Simulation summary

Compound  Symmetry  System  Theory  Calculated E_g [eV]  experiment
SrPtSb  P-6m2, No. 187  -  TM  0.0  -
B3 calcium oxide  -  -  HSE06  4.7  CaO (Fm-3m): band gap = 7.03 eV
ordered CuAl0.5Ga0.5Se2  I-4, No. 82  -  LDA  0.5  CuAl0.5Ga0.5Se2 (alloy): band gap = 2.21 eV (single crystal, 10 K, from A exciton series, wavelength-modulated reflectivity)
Ruddlesden-Popper Rb3Cd2Cl7  -  -  vdW-DF2  2.3  -
Cd5Cu  Pmmm, No. 47  at the lattice parameters of Ag5Cu  r2SCAN+D4+SOC  0.0  -
Ti6Nb2VZn3  Cmmm, No. 65  -  HISS  0.0  -
barium hafnium sulfide  Cmmm, No. 65  -  HSE06  1.6  -
Ti2RhC  P6_3/mmc, No. 194  -  r2SCAN  0.0  -
Si2SO3  C2, No. 5  -  HSE06  6.1  -
zinc metatitanate  P-1, No. 2  +2% biaxial strain in (001), no Poisson relaxation  HSE06  5.0  unstrained ZnTiO3 (R-3): band gap = 3.1 eV
Cu2ZnSiSe4  I-42m  -  r2SCAN  0.8  Cu2ZnSiSe4 (Pmn21): band gap = 2.35 eV (roughly, a direct gap, at room temperature, by electrolyte electroreflectance, on a single crystal)
ScHfIr2  I4/mmm  -  HISS+SOC  0.0  -